DFT (r2SCAN) run on Lu15In4TiN20 (R3m) finished: formation enthalpy = -1.61 eV atom⁻¹
DFT (r2SCAN) run on HfTi4N6 (Cmcm) finished: calculated band gap = 0.00 eV
the study of adsorption in HSE06+D4 (starting from r2SCAN+rVV10's structures) run on Nb6I13F (Cc), (010)-oriented surface finished: HSE06-D4 adsorption energy of CO = -0.89 eV
DFT (r2SCAN) run on BaCuSi (Immm) finished: theoretical density = 4.75 g/cm3, cohesive energy E_c = 3.84 eV atom⁻¹, DOS at the Fermi level = 0.301 per eV per atom
an optimally tuned hybrid (PBE-based) run on (C3AsN3BrF7)(C3AsN3F8)3 (P1) finished: tuned short-range Fock exchange fraction α = 50.3 %, spread of the Wannier function used for tuning = 1.61 Å²
DFT (r2SCAN) run on LaCuZn4 (P-6m2) finished: theoretical density = 7.41 g/cm3, formation energy ΔE_cp relative to the most competing phases = 0 meV/atom, cohesive energy E_c = 2.62 eV atom⁻¹, DOS at the Fermi level = 0.41 per eV per atom
DFT (r2SCAN) run on Y9C3O2NF6 (P1) finished: formation enthalpy = -2.71 eV atom⁻¹
an estimate of Ce³⁺'s light (PBEsol ΔSCF and a learned potential's force constants, scaled to measurement) run on Cs2CaF4 (I4/mmm) finished: estimated Ce³⁺ 5d→4f emission energy = 3.80 eV
hybrid DFT (HSE06) run on RhGeF6 (P-1) finished: calculated band gap = 3.33 eV
DFT (r2SCAN) run on ScMnFe5InSn5 (Cmmm) finished: theoretical density = 8.00 g/cm3, formation energy ΔE_cp relative to the most competing phases = 26 meV/atom, cohesive energy E_c = 3.89 eV atom⁻¹, DOS at the Fermi level = 0.38 per eV per atom
r2SCAN+rVV10 run on LiCoGa2 (Fm-3m) (remark: the magnetic order is undecided) finished: net spin moment = 0.00 μ_B/atom
phonons alone in r2SCAN, at 300 K run on YAlGeTe (P-3m1) finished: mean free path of conduction electrons at 300 K with the r2SCAN meta-GGA = 6.4 nm